DFT results

[RPA@PBEsol] TaMnRu2 (space group P4/mmm, No. 123) (remark: doubtful: it includes the strain energy of another functional's geometry): energy of formation = -0.35 eV per atom
[rev-vdW-DF2] Sr2RuGa (space group R3m, No. 160), 4.5 GPa: lowest optical phonon at the zone centre (negative if imaginary) = 88.27 cm⁻¹
[r2SCAN] Cd5HgSe2Te4 (space group C2): energy of formation = -0.55 eV per atom
[PBEsol] AgCuMgSnTe4 (space group I-4, No. 82), uniaxial strain ε = -1% along [001]: lowest optical phonon at the zone centre (negative if imaginary) = 33.18 cm⁻¹
[mBEEF] ordered Zr0.5Ti0.5Se2 (space group P2/m, No. 10), uniaxial strain ε = -2% along [010]: density of states within about 0.2 eV of the Fermi level = 0.078 states/eV per atom
[OFR2] AlW3 (space group P4/mmm, No. 123): volume = 15.4 Å³ per atom
[PBEsol] CsAgTe (space group P6_3/mmc, No. 194): lowest optical phonon at the zone centre (negative if imaginary) = 34.59 cm⁻¹
[r2SCAN] BaCaIrAgN (space group Imma): longest distance from Ag to its first shell of neighbours = 3.314 Å
[PET-OMat-S (machine-learned potential)] SrCoF6 (space group R-3m, No. 166), uniaxial strain ε = +2.25% along [1-100] (remark: without LO-TO splitting): top optical phonon = 581 cm⁻¹
[HSE06] stannite-type Cu2HgSiTe4: computed band gap = 0.84 eV
[r2SCAN] Al2S2Se (space group Imm2, No. 44): mean electron mass = 0.40 electron masses
[HSE06] ordered InAs0.5P0.5 (space group Cm, No. 8): computed band gap = 0.89 eV
[optB88-vdW] Mg2PbSiSb4 (space group I-4, No. 82), under biaxial strain of +1.6% in the (001) plane: volume = 34.3 Å³ per atom
[r2SCAN+SOC] In2GaAs2Sb (space group P-3m1, No. 164), sheared by +1.12% between the [0001] and [1-100] axes: density of states within about 0.2 eV of the Fermi level = 0.427 states/eV per atom, energy relative to the unstrained cell = 0.310 meV/atom, shear stress = 0.404 GPa
[HSE06] Cd3S2Se (space group Pmn21): computed band gap = 1.75 eV
[r2SCAN] VZrCN (space group R-3m, No. 166): energy of formation = -1.11 eV per atom
[HISS] ordered Y3Al0.5Ga0.5N (space group Fm-3m, No. 225): volume = 21.3 Å³ per atom
[PBEsol] La2Mn2O3Te2 (space group Immm, No. 71) (remark: without LO-TO splitting): top optical phonon = 426 cm⁻¹
[HSE06] Cu2CaGeTe4 (space group I-42m), -1.6% biaxial strain in the (100) plane: volume = 30.3 Å³ per atom
[HSE06] Pd2Zn3 (space group R-3m, No. 166): volume = 14.4 Å³ per atom
[r2SCAN+D3(BJ)] ZrS3 (space group P2_1/m, No. 11), under biaxial strain of -2.4% in the (001) plane: longest distance from Zr to its first shell of neighbours = 2.672 Å, strain normal to the (001) plane = 1.389 %
[r2SCAN] TiP4 (space group C2/m, No. 12): density of states within about 0.2 eV of the Fermi level = 0.481 states/eV per atom, Drude plasma energy (mean over directions) = 3.646 eV, resistivity times mean free path, ρλ (mean over directions) = 17.95 10⁻¹⁶ Ω m²
[WC] BaPdO3 (space group P63/mmc): mean electron mass = 0.94 electron masses
[PBEsol] ScCu2GaO4 (space group P-3m1, No. 164): shear modulus (Hill average) = 50.18 GPa, Young's modulus (Hill average) = 135.8 GPa, elastic constant C11 = 215.7 GPa, elastic constant C12 = 80.68 GPa, elastic constant C13 = 109.0 GPa
[LDA] RbAu (space group Fm-3m, No. 225): volume = 36.8 Å³ per atom [expt.: RbAu (Pm-3m): volume = 34.41 Å³/atom (293 K, diffraction)]
[HSE03] Ba2Sb (space group I4/mmm) (remark: doubtful): density of states within about 0.2 eV of the Fermi level = 0.447 states/eV per atom
[PBEsol] YZrBi (space group I4/mmm, No. 139), using the ScZrBi cell parameters: computed band gap = 0.00 eV
[r2SCAN+D3(BJ)] MgLa2GeO6 (space group R-3, No. 148): static permittivity = 24.6
[r2SCAN] V2In (space group I4/mmm), -3% biaxial strain in the (001) plane: lattice constant a = 3.089 Å, lattice constant c = 9.653 Å, density = 7.812 g/cm³, mean distance to the nearest neighbour = 2.584 Å, shortest distance from In to its first shell of neighbours = 2.876 Å, longest distance from In to its first shell of neighbours = 3.089 Å
[PBEsol] GeSi5C6 (space group P-4m2, No. 115): volume = 10.6 Å³ per atom
[PET-OMAD-S (machine-learned potential)] ScAsSe3 (space group P2_1/m, No. 11): volume = 23.7 Å³ per atom
[LDA] Ni3AgN (space group Pm-3m, No. 221), +3% (001) biaxial strain, out-of-plane dimension fixed: density of states within about 0.2 eV of the Fermi level = 1.074 states/eV per atom, largest spin moment on one atom = 0.000 μB